Hg5MgS6 [Cm] / B3LYP+D3(BJ) / computed band gap Eg 1.10 eV
layered hexagonal aluminum nitride / PBE0@PBE / computed band gap Eg 5.33 eV; vs measured: AlN (phase not stated): band gap 6.2 eV (298 K, second group's measurement, ±0.1 eV, optical absorption)
ordered Cd1.5Zn1.5As2 [P-42m] / r2SCAN / computed band gap Eg 0.00 eV
ordered MgSe0.75Te0.25 [P3m1], ε = +1.6% along [1-100], all other strain components zero / revPBE / computed band gap Eg 1.81 eV
rutile magnesium fluoride / r2SCAN / computed band gap Eg 8.07 eV; vs measured: band gap 12.2 eV
Cu2NiCo3 [Cm] / PBE / computed band gap Eg 0.00 eV
NaHTeO4 [P21/c], using the NaHSeO4 cell parameters / PBE / computed band gap Eg 2.35 eV
Cd3S2Se [P3m1], biaxial ε∥ = -3%, (0001) plane / PBE0@PBE / computed band gap Eg 2.14 eV
Ru7Ti2Ta5 [P4/mmm] / PBE / computed band gap Eg 0.00 eV
MoOF2 [P4/mmm], P = 3 GPa / HSE06 / computed band gap Eg 0.00 eV
GeSiCSn [Pmn21], ε_[100] = +3%, uniaxial / rSCAN / computed band gap Eg 0.00 eV
Ga2CS [P3m1], biaxial ε∥ = +3.6%, (10-10) plane / HSE06@PBE / computed band gap Eg 1.69 eV
MgSnO2 [P21/m] / LAK / computed band gap Eg 2.46 eV
PdTiGe [P-62m], biaxial ε∥ = -1%, (0001) plane / PBE / computed band gap Eg 0.00 eV
ordered GaTe0.5Se0.5 [P3m1], (0001) biaxial strain, ε∥ = +2.4%, ε⊥ = 0 / HSE06@PBE (remark: doubtful: the step to a band edge, which was taken from another method's bands, may not hold here) / computed band gap Eg 0.00 eV; vs measured: GaTe0.5Se0.5 (alloy, monoclinic, C2/m): band gap 1.8 eV (nanostructure, photoluminescence)
ordered CaZr0.5Ti0.5O3 [P4/mmm] / WC / computed band gap Eg 2.41 eV
Nb2CS2, freestanding sheet, +1% uniaxial strain along the shortest lattice vector / PBE / computed band gap Eg 0.00 eV
strontium titanate [Imma], ε_[100] = -1%, uniaxial / RPBE / computed band gap Eg 1.78 eV; vs measured: unstrained SrTiO3 (perovskite, Pm-3m): band gap 3.25 eV (indirect)
hP12-tungsten diboride [P63/mmc], biaxial ε∥ = -2.4%, (10-10) plane / LDA / computed band gap Eg 0.00 eV; vs measured: unstrained WB2 (P63/mmc): band gap 0 eV (metallic, no gap)
ordered Mg0.5Hg0.5Se [R3m], biaxial ε∥ = +0.8%, (0001) plane / HSE06@PBE / computed band gap Eg 0.93 eV
InGaAl2Sb4 [Pm], -1.5% uniaxial strain along [001] / PBE0@PBE / computed band gap Eg 1.35 eV
ordered MoSSe0.5Te0.5 [P3m1], biaxial ε∥ = +3%, (0001) plane / GW (G₀W₀@LDA) (remark: doubtful) / computed band gap Eg 0.56 eV
GaIn2Sb3 [Imm2] / SCAN / computed band gap Eg 0.00 eV
ordered Cd0.5Zn0.5In2O4 [F-43m], biaxial ε∥ = -1%, (110) plane / PBE / computed band gap Eg 1.18 eV